We ran SevenNet-l3i5 (machine-learned potential) on technetium (Fm-3m) and found that its v_L (polycrystal) is 5.742 km s⁻¹, its polycrystalline shear wave velocity is 2.201 km s⁻¹ and its Debye temperature from elastic wave velocities is 303.7 K. Experimentally, Tc (A3, P63/mmc) has a Debye temperature of 411 K. Experimentally, Tc (hcp, P63/mmc) has a longitudinal speed of sound of 6220 m/s (polycrystal, 298 K) and a transverse speed of sound of 3270 m/s (polycrystal, 298 K).
We ran PET-OMAD-S (machine-learned potential) on Zn3Na (Pm-3m) and found that its v_L (polycrystal) is 3.420 km s⁻¹, its polycrystalline shear wave velocity is 2.059 km s⁻¹ and its Debye temperature from elastic wave velocities is 265.0 K.
When Al (Fm-3m) is calculated with GGA-PBE (remark: doubtful), the v_L (polycrystal) is 6.453 km s⁻¹, the polycrystalline shear wave velocity is 3.161 km s⁻¹ and the Debye temperature from elastic wave velocities is 414.8 K. Measurements on Al (Fm-3m) find a longitudinal speed of sound of 6.42 km/s (298 K), a transverse speed of sound of 3.04 km/s (298 K) and a Debye temperature of 428 K (referred to 0 K).
We ran GGA-PBEsol on zinc-blende aluminium arsenide and found that its v_L (polycrystal) is 5.817 km s⁻¹, its polycrystalline shear wave velocity is 3.267 km s⁻¹ and its Debye temperature from elastic wave velocities is 381.1 K. When AlAs (F-43m) is measured, the longitudinal speed of sound is 5.7 km/s (approximate, derived from GaAs/AlAs superlattice line frequencies with elastic model, along growth axis, Raman folded acoustic phonons) and the Debye temperature is 417 K (cubic, 300 K).
When NaCl-type sodium bromide is calculated with GGA-PBEsol, the v_L (polycrystal) is 3.392 km s⁻¹, the polycrystalline shear wave velocity is 1.926 km s⁻¹ and the Debye temperature from elastic wave velocities is 214.8 K. As measured, it has a longitudinal speed of sound of 3.355 km/s (rock salt, 295 K, Hill average of single-crystal elastic constants, ultrasonic pulse), a transverse speed of sound of 1.89 km/s (at 298 K) and a Debye temperature of 224.6 K (from elastic constants, ultrasonic elastic constants at low temperature).
We ran LDA on atokite (SnPd3) and found that its v_L (polycrystal) is 4.932 km s⁻¹, its polycrystalline shear wave velocity is 2.433 km s⁻¹ and its Debye temperature from elastic wave velocities is 327.8 K.
When half-Heusler LuNiSb (F-43m) is calculated with PET-OMAD-S (machine-learned potential), the v_L (polycrystal) is 4.259 km s⁻¹, the polycrystalline shear wave velocity is 2.341 km s⁻¹ and the Debye temperature from elastic wave velocities is 286.8 K. Measurements on it find a longitudinal speed of sound of 4.5 km/s (polycrystal, 295 K, ultrasonic pulse measurement) and a transverse speed of sound of 2.585 km/s (polycrystal, 295 K, ultrasonic pulse measurement).
We ran GGA-PBEsol on GeSiC2 (R3m) (-1.2% biaxial strain in the (11-20) plane) and found that its v_L (polycrystal) is 9.370 km s⁻¹, its polycrystalline shear wave velocity is 5.766 km s⁻¹ and its Debye temperature from elastic wave velocities is 843.9 K.
We ran GGA-PBEsol on Cu4ICl3 (P-43m) and found that its v_L (polycrystal) is 3.859 km s⁻¹, its polycrystalline shear wave velocity is 1.595 km s⁻¹ and its Debye temperature from elastic wave velocities is 196.8 K.
When In5AlSc2 (I4/mmm) is calculated with GGA-PBEsol, the v_L (polycrystal) is 4.104 km s⁻¹, the polycrystalline shear wave velocity is 2.220 km s⁻¹ and the Debye temperature from elastic wave velocities is 266.6 K.
We ran PET-MAD-S 1.6 (machine-learned potential) on AlIrWTi (F-43m) and found that its v_L (polycrystal) is 4.710 km s⁻¹, its polycrystalline shear wave velocity is 2.041 km s⁻¹ and its Debye temperature from elastic wave velocities is 279.1 K.
We ran GGA-PBEsol on LiPN2 (I-42d) (-1% uniaxial strain along [100]) and found that its v_L (polycrystal) is 9.627 km s⁻¹, its polycrystalline shear wave velocity is 5.807 km s⁻¹ and its Debye temperature from elastic wave velocities is 910.8 K.